Calculated properties

* RuSi2P2 (space group Cc): r2SCAN meta-GGA E_form -0.39 eV per atom
* barium indium bromide BaIn2Br4 (space group Pmmn): r2SCAN+rVV10 magnetic moment 0.00 μB per atom
* ordered K0.2Na0.8Cl (space group R-3m): HSE06 hybrid DFT calculated minimum direct band gap 6.54 eV
* TaSbO4 (space group C2/c): HSE06 hybrid DFT calculated minimum direct band gap 3.55 eV [measured: TaSbO4 (Pna21): band gap 3.7 eV (powder, diffuse reflectance)]
* thorium tin selenide ThSnSe (space group I4/mmm): phonons alone in PBEsol, at 300 K electronic mean free path ℓ at room temperature 17.5 nm
* intermetallic SrAuCd (space group Pnma): r2SCAN meta-GGA total solar absorptance of a smooth, flat surface 36 %, plasmonic quality factor −ε_1/ε_2 at 300 nm 0.35, reflectance at 300 nm 38 %, visible light transmittance of a film 10 nm thick 32 %
* TbB2C2 (space group P4/mbm): r2SCAN meta-GGA volume 10.3 Å³/atom [measured: volume 10.29 Å³/atom (diffraction)]
* ordered Na2W0.5Mo1.5O7 (space group C2/c): r2SCAN+rVV10 crystallographic density D_x 4.26 g cm⁻³, formation energy with respect to competing phases -3 meV atom⁻¹, E_coh 5.48 eV per atom
* Ti3Co3B2P (space group P-62m): r2SCAN meta-GGA 300 K resistivity of 8-nm-wide square nanowires calculated with the r²SCAN functional 11.9 μΩ·cm
* BiSbCl6 (space group Fddd): r2SCAN+rVV10 E_form -1.09 eV per atom
* barium cadmium oxide BaCdO2 (space group Pnma): r2SCAN meta-GGA volume 16.9 Å³/atom [measured: volume 16.86 Å³/atom (diffraction)]
* RuBe (space group Pm-3m): DFT (PBEsol) magnetic moment 0.00 μB per atom